DFT results

crystal	space group	case	theory	remark	result	measured
BaSO4	P6222	compare: structure	DFT (PBEsol)	-	volume calculated with the PBEsol functional 19.11 Å³/atom; PBEsol formation energy -2.316 eV atom⁻¹	BaSO4 (Pnma): volume = 14.45 Å³/atom (diffraction), formation enthalpy = -1473.2 kJ/mol (298 K)
Sc3FeCo2	P4/mmm	-	DFT (r2SCAN)	-	largest atomic magnetic moment 2.80 μ_B; magnetisation μ_0M 0.31 T; magnitude of the spin polarization at the Fermi level 18 %; energetic preference for ferromagnetism over the lowest-lying alternative ordering 5.3 meV per magnetic atom	-
FeNiAl2	Fm-3m	-	DFT (r2SCAN)	-	largest atomic magnetic moment 1.50 μ_B; magnetisation μ_0M 0.00 T; magnitude of the spin polarization at the Fermi level 0.00 %; energetic preference for ferromagnetism over the lowest-lying alternative ordering -107 meV per magnetic atom	-
AuSbF2	I4/mcm	-	r2SCAN+rVV10	-	volumetric mass density 6.71 g/cm^3; energy relative to competing phases 312 meV per atom; E_coh 3.46 eV atom⁻¹	-
Fe2Si	P-3m1	-	DFT (r2SCAN)	-	magnetization M 0.00 μB per atom	-
CsAu	P213	-	DFT (r2SCAN)	-	E_form -0.30 eV atom⁻¹	-
YCrNbO6	Pna21	-	r2SCAN+U	the magnetic order is undecided	largest atomic magnetic moment 1.63 μ_B; magnetisation μ_0M 0.23 T; energetic preference for ferromagnetism over the lowest-lying alternative ordering 0.0 meV per magnetic atom	-
Sc4Mn4Si7	I4/mmm	-	DFT (r2SCAN)	-	E_form -0.61 eV atom⁻¹	-
K2RuO2	P-42m	-	DFT (r2SCAN)	-	cell volume per atom 25.7 Å³/atom	-
RbPO3	R3m	-	an optimally tuned hybrid with spin-orbit coupling	-	calculated band gap 7.98 eV	-
TiTa2AgZnSn2Ge	P4mm	-	DFT (r2SCAN)	-	largest atomic magnetic moment 0.67 μ_B; magnetisation μ_0M 0.00 T; magnitude of the spin polarization at the Fermi level 0.00 %; energetic preference for ferromagnetism over the lowest-lying alternative ordering -14 meV per magnetic atom	-
Ga2Se2S	Cc	-	r2SCAN+rVV10	-	cell volume per atom 23.5 Å³/atom	-
Hf5Nb3	Immm	-	DFT (r2SCAN)	-	E_form 0.05 eV atom⁻¹	-
Ba4IrO6(O2)	C2/m	-	DFT (r2SCAN)	-	E_form -2.22 eV atom⁻¹	-
Tl2HgCd3Te5	Cm	-	r2SCAN+rVV10	-	bulk modulus B_0 36 GPa	-
sulvanite-type Cu3TaSe4	P-43m	-	hybrid DFT (HSE06)	-	calculated direct gap E_g^dir 2.99 eV; calculated energy gap including spin-orbit interaction 2.39 eV	band gap = 2.36 eV (powder, optical measurement)
CoHfSnO6	P-1	-	r2SCAN+U+rVV10	-	cell volume per atom 11.5 Å³/atom	-
FeRuO4	P21212	-	DFT (r2SCAN)	-	volumetric mass density 5.97 g/cm^3; energy relative to competing phases -12 meV per atom; E_coh 5.06 eV atom⁻¹	-
MgSnO	Pmmm	-	r2SCAN+rVV10	-	volumetric mass density 5.75 g/cm^3; energy relative to competing phases 59 meV per atom; E_coh 4.67 eV atom⁻¹; density of states at the Fermi level 0.17 per eV per atom	-
CoSnNbO6	P321	-	r2SCAN+U+rVV10	-	volumetric mass density 6.37 g/cm^3; energy relative to competing phases 26 meV per atom	-
NaFeAlH6	P312	(0001) facet, treated as non-magnetic	DFT (r2SCAN)	may be polar	surface formation energy 0.87 J/m2	-
LiIrS2	P-3m1	-	r2SCANh	-	hydrolysis reaction energy ΔE for H2S generation 0.03 eV per H₂O	-
CuCdSbSe3	P213	-	r2SCAN+rVV10	-	cell volume per atom 27.9 Å³/atom	-
FeF3	P6/mmm	-	r2SCAN+U	-	net magnetization μ₀M with unconstrained spin directions 0.00 T; net magnetic moment per magnetic atom with unconstrained spin directions 0.00 μ_B	-
CoAl2	P-1	no spin	DFT (r2SCAN)	-	cell volume per atom 13.0 Å³/atom	-
Al2VO4	C2/m	-	r2SCAN+U	-	cell volume per atom 9.6 Å³/atom	-
CoPtAl	Cmcm	-	DFT (r2SCAN)	-	E_form -0.60 eV atom⁻¹	-
ScIn2S4	Imma	-	DFT (r2SCAN)	-	volumetric mass density 4.09 g/cm^3; energy relative to competing phases 83 meV per atom; E_coh 4.13 eV atom⁻¹; density of states at the Fermi level 0.40 per eV per atom	-
Fe4GeO8	R3m	-	r2SCAN+U	-	bulk modulus B_0 63 GPa	-
NbCr4Al8	I4/mmm	-	DFT (r2SCAN)	-	cell volume per atom 15.0 Å³/atom	-
Ca4Pd3RhF16	P-1	-	PBE0	-	largest atomic magnetic moment 0.52 μ_B; magnetisation μ_0M 0.00 T	-
Mn4Pt2Cu2N	P4/mmm	(100) facet	DFT (r2SCAN)	-	surface formation energy 1.58 J/m2	-